Simulation summary

* Cu2TeCl6 (space group R-3): r²SCAN+rVV10 heat of formation -0.7 eV atom⁻¹
* AlGe₅Mn₆Y (space group #187): r²SCAN heat of formation -0.3 eV atom⁻¹
* SrSiF6 (space group Fm-3m): r²SCAN0 calculated minimum direct band gap 10.63 eV, ρ 2.81 g/cc, signed distance to the hull of all other phases (positive above) 36 meV per atom
* BaBeSi₂Te₆ (space group #1): r²SCAN+rVV10 calculated energy gap 1.5 eV
* Ca2Ni3Os3B4 (space group Imm2): PBE calculated energy gap 0.0 eV
* CoMnSi₂Th (space group #139): r²SCAN heat of formation -0.7 eV atom⁻¹
* KLuSe₃Zn (space group #63): r²SCAN+rVV10 net magnetization 0.0 μ_B/atom
* BaBrNbO₃ (space group #107): r²SCAN+rVV10 heat of formation -2.8 eV atom⁻¹
* CrO₈RbTi₃ (space group #8): HSE06 calculated minimum direct band gap 3.57 eV
* alpha-AlLiO₂: G0W0 with the Bethe-Salpeter equation (from r²SCAN) (remark: estimated for the indirect exciton, with the direct one at 9.45 eV) calculated E_g^opt (G0W0+BSE) 9.34 eV
* O₈Ra₇Sr (space group #123): r²SCAN high-frequency dielectric constant 3.93
* La₂NaO₆V (space group #14), spin-unpolarized: r²SCAN heat of formation -3.1 eV atom⁻¹
* CoAsO4 (space group I-4): r²SCAN+U ρ 3.31 g/cc, signed distance to the hull of all other phases (positive above) 106 meV per atom
* MnNaSb (space group #129): PBE cell volume per atom 24 Å³ per atom
* MoO₆Sr₂V (space group #87): r²SCAN+U largest local moment 1.35 μB, magnetisation μ_0M 0.00 T
* SrCa2P2 (space group P63/mmc): HSEsol heat of formation -1.2 eV atom⁻¹
* Ca2SnS4 (space group Pnma): r²SCANh heat of formation -1.6 eV atom⁻¹
* CaN₄U₂ (space group #166): r²SCAN ρ 8.32 g/cc, cohesive energy 6.03 eV atom⁻¹
* SmMnB2 (space group Pnma), no spin: r²SCAN cell volume per atom 12 Å³ per atom
* Br₈Cs₅Na₃ (space group #47), gap: G0W0, wavelength: 589, thickness: 500: an independent-particle absorption spectrum (r²SCAN+rVV10, shifted to G0W0's gap) calculated absorption onset offset E_onset − E_g 0.12 eV, 589 nm refractive index 1.61, optical anisotropy Δn (589 nm) 0.002
* LaPd₃Pt₂ (space group #38): r²SCAN heat of formation -0.7 eV atom⁻¹
* GaAlO3 (space group R3c): HSE06 calculated minimum direct band gap 5.97 eV [lab value: GaAlO3 (alloy, R-3c): band gap 6.45 eV (film, XPS energy-loss onset)]
* CsF₃Sn (space group #198): r²SCAN+rVV10 cell volume per atom 26 Å³ per atom [lab value: CsF3Sn (P21/c): volume 22.72 Å³/atom (296 K, diffraction)]
* Ag₂GeIn₂Se₆ (space group #9): DD-RSH-CAM with spin-orbit coupling calculated lowest direct band-to-band transition energy minus band gap in DD-RSH-CAM 0.00 eV